Computed values

PBE+D3 gives InBP$_{2}$ [No. 160] (pressure: 3 GPa) an electronic density of states at the Fermi level N(E$_{F}$) of 0.100 states/eV per atom.
LDA predicts that Ti4Cu5Ni [P4/mmm] (remark: doubtful) has a near-Fermi-level density of states (DOS, window half-width ≈ 0.2 eV) of 1.522 states/eV per atom and a highest spin moment of any atom of 0.013 Bohr magnetons.
r²SCAN predicts that Pb$_{2}$FeTa$_{6}$O$_{18}$ [No. 8] has a computed E$_{g}$ sampled on the k-grid (possibly larger than the full-zone gap, set to 0 when less than 0.1 eV) of 0.99 eV.
PBE gives RbNiBr$_{3}$ [No. 194] a ρ of 4.160 g/cc, an average nearest-neighbor distance of 2.801 Å, a unit cell dimension a of 7.489 Å, a lattice parameter c of 6.310 Å and an average of the 2 shortest interatomic distances from the Br site of 2.564 Å. When it is measured, a = 7.268, c = 6.208 Å (diffraction).
WC gives CrMn2Se3 [C2/m] a computed band gap of 0.00 eV.
PBEsol gives Zr$_{3}$VC$_{4}$ [No. 221] a compression modulus of 244 GPa.
LDA (VWN) gives Sc$_{2}$Ge$_{2}$Te$_{5}$ [No. 164] a hole effective mass m$_{h}$* harmonically averaged over directions of 0.736 mₑ.
LAK predicts that IrMn [No. 123] (uniaxial [110] strain of +1.5%) (remark: doubtful) has a total magnetic moment per atom of 1.54 Bohr magnetons per atom.
PBE gives cubic perovskite KZnF3 [Pm-3m] (remark: without LO-TO splitting) an ω$_{max}$(Γ) of 376 cm^-1. As measured, it has a highest zone-centre phonon of 440 cm⁻¹ (cubic perovskite, highest of three infrared-active f1u modes, infrared absorption).
HSE03 predicts that BiSbTe$_{3}$ [No. 160] ([11$\bar{2}$0]–[1$\bar{1}$00] shear strain: +3%) has a computed E$_{g}$ (direct) of 0.209 eV.
PBE predicts that HfZrTi$_{2}$O$_{8}$ [No. 6] ([100]–[010] shear strain: +4.5%) has a ΔE vs. the undeformed cell of 2.331 meV per atom and a σ$_{shear}$ of 0.872 GPa.
r²SCAN gives ZrO2 [P42/nmc] a cell volume per atom of 11.3 Å3/atom. Experimentally, ZrO2 (P42/nmc) has a volume of 11.13 Å³/atom (diffraction).
LDA gives B1 FeO (+2% biaxial strain in (001), no Poisson relaxation) an average nearest-neighbor distance of 2.088 Å, a distance from oxygen to the closest atom in its first coordination shell of 2.088 Å and a longest O bond length in the first coordination shell of 2.130 Å.
r²SCAN predicts that ZrTiN2 [R-3m] has a near-Fermi-level density of states (DOS, window half-width ≈ 0.2 eV) of 0.379 states/eV per atom and a mean Fermi velocity ⟨v$_{F}$⟩ of 7.087 10⁵ m/s.
PBEsol gives NdIr$_{3}$B$_{2}$ [No. 191] a ρ of 15.45 g/cc, an average nearest-neighbor distance of 2.302 Å, a unit cell dimension a of 5.627 Å, a lattice parameter c of 2.909 Å and an average of the 20 shortest interatomic distances from the Nd site of 3.166 Å.
PET-OMat-S (machine-learned potential) predicts that Mo3TlTe3 [P63/m] (-1.5% uniaxial strain along [11-20]) has a cell volume per atom of 26.9 Å3/atom. Experimentally, unstrained Mo3TlTe3 (P63/m) has a volume of 25.20 Å³/atom (diffraction).
PBE gives VAl [No. 123] (in the TiAl lattice) a minimum optical phonon frequency ω$_{min}$ at the Γ point (imaginary modes negative) of 215.4 cm^-1.
PBEsol gives Ca$_{3}$SiTe [No. 156] (in the Ca$_{3}$SiSe lattice) a computed band gap of 0.22 eV.
PBE predicts that PbSn [No. 166] (under biaxial strain of -3% in the (10$\bar{1}$0) plane) has a strain component in the direction normal to (10$\bar{1}$0) of 5.240 %.
revPBE predicts that ScN [No. 186] (in the InN lattice) (remark: without LO-TO splitting) has an ω$_{max}$(Γ) of 485 cm^-1. In experiments on ScN (Fm-3m), the highest zone-centre phonon is 340.7 cm⁻¹ (film, spectroscopic ellipsometry).
revPBE gives rhombohedral perovskite BiAlO$_{3}$ (-3% biaxial strain in (0001), no Poisson relaxation) a computed E$_{g}$ (direct) of 2.954 eV.
PET-MAD-S 1.6 (machine-learned potential) gives SnSi$_{5}$ [No. 156] ([0001]–[11$\bar{2}$0] shear strain: +1.2%) (remark: without LO-TO splitting) an ω$_{max}$(Γ) of 494 cm^-1.
PBEsol gives Hg2STe [P4/mmm] a ρ of 9.741 g/cc, an average nearest-neighbor distance of 2.867 Å, a unit cell dimension a of 4.083 Å, a lattice parameter c of 5.735 Å and a shortest interatomic distance involving Hg of 2.867 Å.
SevenNet-l3i5 (machine-learned potential) predicts that TiTaCSi [No. 160] has a Hill shear modulus of 68.70 GPa, an E$_{Hill}$ of 180.7 GPa, an elastic modulus C$_{11}$ of 241.0 GPa, an elastic modulus C$_{12}$ of 92.92 GPa, an elastic modulus C$_{13}$ of 135.6 GPa and an elastic modulus C$_{33}$ of 269.5 GPa.
r²SCAN gives Nb4AsP3 [Pmm2] a longest Nb bond length in the first coordination shell of 2.617 Å.
MS2 predicts that AuCuSn2 [P-3m1] (remark: doubtful: it includes the strain energy of another functional's geometry) has a formation energy from the elements of -0.17 eV/atom.
PBE predicts that GaAl$_{2}$N$_{3}$ [No. 156] (under biaxial strain of +1.5% in the (10$\bar{1}$0) plane) has a ΔE vs. the undeformed cell of 5.921 meV per atom and a half-trace of the in-plane stress tensor (compression negative) of 5.619 GPa.
PBE predicts that Ta2GaC MAX phase [P63/mmc] (-0.5% uniaxial strain along [0001]) has a mean strain normal to the load axis of 0.178 %.
SevenNet-0 (machine-learned potential) gives Sr2CaTi3O9 [Cmmm] a minimum optical phonon frequency ω$_{min}$ at the Γ point (imaginary modes negative) of -123.3 cm^-1.
mBJ gives ScGa3O6 [Cm] an electron band mass of 0.42 mₑ.
PBEsol predicts that LuAgS2 [I41/amd] (-1.6% biaxial strain in the (100) plane) (remark: without LO-TO splitting) has an ω$_{max}$(Γ) of 321 cm^-1.
PBE predicts that TaZrC$_{2}$ [No. 123] has a Θ$_{D}$ (elastic) of 636.7 K.